Experiment gives Pb0.5Sr0.5TiO3 (alloy) an optical gap of 3.55 eV (film). DFT (PBE) predicts that SrPbTi2O6 in P4mm, no. 99 (at 2.5 gigapascals) has a calculated energy gap of 1.60 eV. DFT (PBE) gives Ti2CN in P4/mmm, no. 123 (at 6 gigapascals) a calculated energy gap of 0.00 eV. Experiment gives ZnIn2Se4 (defect chalcopyrite, I-4) a band gap of 1.82 eV (298 K). DFT (PBEsol) predicts that ZnIn2Se4 in Fmm2 has a calculated energy gap of 0.80 eV. PBE0@PBE gives InGaAl2Sb4 in Pm, no. 6 (uniaxial strain ∥ [001]: -1%) a calculated energy gap of 1.41 eV. DFT (PBEsol) predicts that W2Si3C5 in I-4m2 has a calculated energy gap of 0.00 eV. DFT (PBE) predicts that cubic perovskite SnHfO3 (at 12 gigapascals) has a calculated energy gap of 1.76 eV. When GeO2 (rutile, P42/mnm) is measured, the band gap is 4.68 eV (10 K, optical absorption). DFT (PBEsol) predicts that GeO2 in Pa-3 has a calculated energy gap of 1.14 eV. DFT (PBE) predicts that vacancy-ordered double perovskite K2TiCl6 in Fm-3m, no. 225 has a calculated energy gap of 2.11 eV. DFT (PBEsol) gives Mo3Re7 in P3m1, no. 156 (at 7.5 gigapascals) a calculated energy gap of 0.00 eV. RPBE predicts that VBC in P-6m2, no. 187 ((11-20)-plane biaxial strain: -1.2%) has a calculated energy gap of 0.00 eV. HSEsol predicts that Al3NPAs in P3m1 (on the lattice of Ga3NPAs) has a calculated energy gap of 0.00 eV. Measurements on Cu2HgI4 (I-42m) find a band gap of 1.96 eV (film, optical measurement). r2SCAN meta-GGA predicts that β-Cu2HgI4 in I-42m, no. 121 ((100)-plane biaxial strain: -2.4%) has a calculated energy gap of 0.89 eV.